{"compound": "triiron nitride", "space_group": "P6₃22, #182", "experimental value": "saturation moment per atom = 1.5 μB (ε)", "method": "PBEsol", "total magnetic moment per atom [μ_B/atom]": 1.5}
{"compound": "TaIr", "space_group": "P4/mmm", "method": "PET-OMat-S (machine-learned potential)", "formation energy [eV/atom]": -0.6}
{"compound": "YLuTa₂S₈", "space_group": "P2/m, #10", "system": "superlattice with a 1 + 1 repeat", "method": "rVV10", "incompressibility [GPa]": 38}
{"compound": "Ta4WRu3", "space_group": "P4/mmm", "method": "LDA", "remark": "doubtful: it includes the strain energy of another functional's geometry", "formation energy [eV/atom]": -0.3}
{"compound": "CdSiN₂", "space_group": "I4̄2d, #122", "method": "TM", "mean atomic volume [Å3/atom]": 12}
{"compound": "quaternary Heusler MnFeCoGa", "space_group": "F-43m", "system": "1 + 1 superlattice", "method": "LDA", "mean atomic volume [Å3/atom]": 11}
{"compound": "Rh2SnSiS2", "space_group": "P21", "system": "2 + 2 superlattice", "method": "MACE-MPA-0 (machine-learned potential)", "incompressibility [GPa]": 117}
{"compound": "VPdIr₂Pt₂", "space_group": "Cm, #8", "system": "superlattice with a 2 + 2 repeat", "method": "MACE-MPA-0 (machine-learned potential)", "formation energy [eV/atom]": -0.2}
{"compound": "VWO4", "space_group": "Pmn21", "system": "2 + 2 superlattice", "method": "MACE-MPA-0 (machine-learned potential)", "remark": "doubtful: it relaxed to a cell whose proportions differ from the given one's by over 8%", "mean atomic volume [Å3/atom]": 13}
{"compound": "GaNbO4", "space_group": "P2/c", "method": "LAK", "remark": "doubtful: it includes the strain energy of another functional's geometry", "formation energy [eV/atom]": -2.7}
{"compound": "Ta2Ti2WRu3", "space_group": "P4mm", "system": "2 + 2 superlattice", "method": "LDA", "remark": "doubtful: it includes the strain energy of another functional's geometry", "formation energy [eV/atom]": -0.4}
{"compound": "La₂CoNi", "space_group": "P3̄m1, #164", "system": "superlattice with a 1 + 1 repeat", "method": "PBEsol", "remark": "doubtful", "mean density of states in a window of roughly ±0.4 eV centred on E_F [states/eV per atom]": 0.802}
{"compound": "Ba₂CPNIBr", "space_group": "Pm, #6", "system": "superlattice with a 2 + 2 repeat", "method": "PBEsol", "strong-absorption onset (α = 10 μm⁻¹) [eV]": 2.798, "reflectance (589 nm) [%]": 17.52, "refractive index at 589 nm": 2.440, "589 nm extinction coefficient": 0.000, "refractive index at 193 nm": 1.994, "193 nm extinction coefficient": 1.230}
{"compound": "Hg2Cd2S2TeSe", "space_group": "R3m", "system": "1 + 1 superlattice", "method": "PBEsol", "mean atomic volume [Å3/atom]": 28}
{"compound": "MgTaPtAu", "space_group": "P4mm, #99", "system": "superlattice with a 1 + 1 repeat", "method": "TPSS", "computed band gap E_g [eV]": 0.0}
{"compound": "2H-CuAlO2", "space_group": "P63/mmc", "experimental value": "CuAlO2 (delafossite 3R, R-3m): hole mass = 0.6 m_e (single crystal, in the basal plane, 300 K, ARPES)", "method": "PBEsol", "remark": "doubtful", "m_h* (harmonic average over directions) [m_0]": 4.877}
{"compound": "ZrNbC", "space_group": "P3̄m1, #164", "system": "superlattice with a 2 + 2 repeat", "method": "PBEsol", "formation energy [eV/atom]": -0.6}
{"compound": "ZrTiSiGe", "space_group": "Pmm2, #25", "system": "superlattice with a 2 + 2 repeat", "method": "PBEsol", "formation energy [eV/atom]": -0.6}
{"compound": "InSnCu₂", "space_group": "P3̄m1, #164", "system": "superlattice with a 2 + 2 repeat", "method": "LDA", "mean density of states in a window of roughly ±0.4 eV centred on E_F [states/eV per atom]": 0.349}
{"compound": "Ta2CSeTe", "system": "sheet, two layers, parallel, Te over C", "method": "OFR2", "mean density of states in a window of roughly ±0.2 eV centred on E_F [states/eV per atom]": 0.197}
{"compound": "ScCo₂Al₂", "space_group": "I4/mmm, #139", "method": "r²SCAN", "mean atomic volume [Å3/atom]": 15}
{"compound": "TaPd", "space_group": "P4/nmm", "method": "HSE12+SOC", "computed band gap E_g [eV]": 0.0}
{"compound": "manganese", "space_group": "Im3̄m, #229", "experimental value": "Mn (I-43m): volume = 12.20 Å³/atom (diffraction)", "method": "BEEF-vdW", "mean atomic volume [Å3/atom]": 11}
{"compound": "Ba₂Mg₄CoPt", "space_group": "C2/m, #12", "system": "superlattice with a 2 + 2 repeat", "method": "PBEsol", "average distance from Pt to its 6 nearest neighbors [Å]": 2.769, "average distance from Co to its 6 nearest neighbors [Å]": 2.723}